Calculated properties

1. molybdenum oxydichloride [C2/m, monoclinic]: RPBE (remark: it relaxed far from the starting structure) ΔEf -1.2 eV atom⁻¹; vs experiment: formation enthalpy -126 kcal/mol (298 K)
2. dysprosium vanadate [I41/amd, tetragonal]: revPBE+D3 ΔEf -2.9 eV atom⁻¹
3. epsilon-tellurium tetraiodide: BLYP (remark: it relaxed far from the starting structure) ΔEf -0.1 eV atom⁻¹; vs experiment: TeI4 (phase not stated): formation enthalpy -45.18 kJ/mol (298.15 K, vapour pressure)
4. monticellite (CaMgSiO4) [Pnma]: optB88-vdW ΔEf -3.2 eV atom⁻¹; vs experiment: formation enthalpy -2262.7 kJ/mol (monticellite, 298.15 K)
5. Heusler Co2TiAl [Fm-3m, cubic]: vdW-DF2 ΔEf -0.6 eV atom⁻¹; vs experiment: formation enthalpy -220 kJ/mol (powder, 298 K, high-temperature direct synthesis calorimetry)
6. ytterbium hexaboride [Pm-3m, cubic]: BLYP ΔEf -0.4 eV atom⁻¹
7. green phase BaTm2CuO5: PBE0 ΔEf -2.9 eV atom⁻¹
8. Mn2SiO4 [Pnma]: DFT (r2SCAN) ΔEf -2.4 eV atom⁻¹; vs experiment: formation enthalpy -413.5 kcal/mol (tephroite, 298 K)